Computed values

* tetragonal MnCoSi [I4mm], on the lattice of MnCoGe: PBEsol C12 60.23 GPa, C13 121.5 GPa, C33 195.6 GPa, C44 100.4 GPa, largest local spin magnetic moment μ_spin 2.115 μ_B, polycrystalline Poisson's ratio ν (Hill average) 0.277 [observed: unstrained MnCoSi (Pnma): ordered moment = 2.2 μB (powder, for Mn, neutron diffraction)]
* MnZnCr3AlSe8 [R3m]: vdW-DF2 largest local spin magnetic moment μ_spin 4.085 μ_B
* rhombohedral InGa6N7 [R3m]: PET-OMat-S (machine-learned potential) min. optical phonon freq. at Γ (imag. as negative) 56.81 cm⁻¹
* rhombohedral BaCrF6 [R-3m], spins alternating (10-11) planes: SOGGA largest local spin magnetic moment μ_spin 1.905 μ_B